When Au<sub>3</sub>AgSn<sub>3</sub> (Cm) is calculated with DFT-PBEsol, the mean first-shell distance at the Au site is 2.888 angstrom. When Au3Sn (I4/mmm) is calculated with optB86b-vdW, the volume is 19 A^3/atom. We ran rSCAN on Cs<sub>4</sub>CdIn<sub>2</sub>Cl<sub>12</sub> (R-3m) and found that its conduction-band effective mass is 0.37 mₑ. When Ag<sub>5</sub>SbS<sub>4</sub> (C2/m) (-1% uniaxial strain along [100]) is calculated with MACE-MPA-0 (machine-learned potential), the strain energy E<sub>s</sub> is 0.164 meV/atom and the uniaxial stress (tension positive) is -0.172 GPa. We ran DFT-PBEsol on TiWPd<sub>2</sub>Si<sub>2</sub> (P2<sub>1</sub>/m) and found that its reflectance at 589 nm is 52.83 %, its index of refraction at 589 nm is 3.346, its absorption index k at 589 nm is 3.080, its index of refraction at 193 nm is 1.814 and its absorption index k at 193 nm is 2.177. When Co<sub>4</sub>PtPdNi<sub>2</sub> (Cmmm) (at 10 GPa) is calculated with DFT-PBEsol, the aggregate compressional wave velocity V<sub>P</sub> is 6.119 km/s, the isotropic aggregate V<sub>S</sub> is 3.271 km/s and the Debye temperature derived from elastic moduli is 485.9 K. When In5AlN3As3 (P3m1) is calculated with DFT-r2SCAN, the enthalpy of formation is -0.2 eV atom⁻¹. We ran DFT-PBEsol on WIr2Co (I4/mmm) (spins up-up-down-down) and found that its average nearest-neighbor distance ⟨d<sub>NN</sub>⟩ is 2.667 angstrom. When tetragonal SnTiO<sub>3</sub> (P4mm) is calculated with DFT-PBEsol, the elastic stiffness c13 is 61.20 GPa, the elastic stiffness c33 is 56.42 GPa, the elastic stiffness c44 is 28.22 GPa, the Poisson's ratio (Hill) is 0.286, the aggregate compressional wave velocity V<sub>P</sub> is 4.819 km/s and the isotropic aggregate V<sub>S</sub> is 2.639 km/s. When α-plumbous oxide (P4/nmm) is calculated with LDA (VWN), the theoretical lowest direct bandgap is 2.212 eV. Experimentally, it has a smallest direct gap of 2.84 eV (300 K, optical absorption). When InGeS3 (P-31m) is calculated with r2SCAN+rVV10, the enthalpy of formation is -0.6 eV atom⁻¹. When Cs<sub>2</sub>KNiF<sub>6</sub> (Fm-3m) is calculated with TM, the volume is 17 A^3/atom. We ran DFT-PBEsol on Ti3TaZn2C2 (P3m1) and found that its bulk elastic modulus is 145 GPa. We ran PET-MAD-S 1.6 (machine-learned potential) on Sr<sub>4</sub>Zn<sub>3</sub>Ga (Pmm2) (remark: without LO-TO splitting) and found that its highest phonon wavenumber at q = 0 (without LO–TO splitting) is 198 cm⁻¹. We ran DFT-HSE06 on SrAu2GeS2Se2 (P21212) (P21212 order with 54% unlike pairs) and found that its ρ is 6.021 g cm⁻³, its average nearest-neighbor distance ⟨d<sub>NN</sub>⟩ is 2.401 angstrom, its unit-cell edge length a is 7.589 angstrom, its length of lattice vector b is 8.654 angstrom and its unit-cell edge length c is 6.519 angstrom. When CaMg<sub>2</sub>NiSe<sub>4</sub> (Fmmm) is calculated with DFT-HSE06, the net magnetic moment μ is 0.0 μ_B/atom.